DFT results

| Formula | Space group | Case | Functional | Remark | Result | lab value |
|---|---|---|---|---|---|---|
| 4H-GaSe | - | -0.5% uniaxial deformation along [11-20] | r2SCAN | - | hole mass (harmonic mean over directions) 0.313 m_e | GaSe (P63mc): hole mass 1.17 m_e (film, 3 layers, in the basal plane, room-temperature ARPES) |
| Sc2InGaO6 | R3 | +3% uniaxial strain along [1-100], other dimensions held | LDA | doubtful | hole mass (harmonic mean over directions) 1.907 m_e | - |
| orthorhombic YScBN3 | Imm2, #44 | - | r2SCAN | - | hole mass (harmonic mean over directions) 1.198 m_e | - |
| LaFeO3 | R3m | - | PBE | doubtful | hole mass (harmonic mean over directions) 0.820 m_e | - |
| hexagonal WSe2 | P63/mmc, #194 | lattice fixed to that of WS2 | r²SCAN+rVV10 | - | hole mass (harmonic mean over directions) 0.779 m_e | WSe2 (1H monolayer, P63/mmc): hole mass 0.42 m_e (monolayer, doped, scanning SET compressibility) |
| Cd6S5Se | Cm | - | GLLB-SC | - | hole mass (harmonic mean over directions) 0.397 m_e | - |
| Ga4Se3S | P3m1 | +2% biaxial strain in the (0001) plane, other dimensions held | PBE+D3(BJ) | - | hole mass (harmonic mean over directions) 0.225 m_e; energy relative to the unstrained cell 6.358 meV/atom; mean in-plane stress, positive in tension 2.248 GPa | - |
| edgarbaileyite (Hg6Si2O7) | - | +1% strain along [010], no Poisson relaxation | PBEsol | - | hole mass (harmonic mean over directions) 0.749 m_e | - |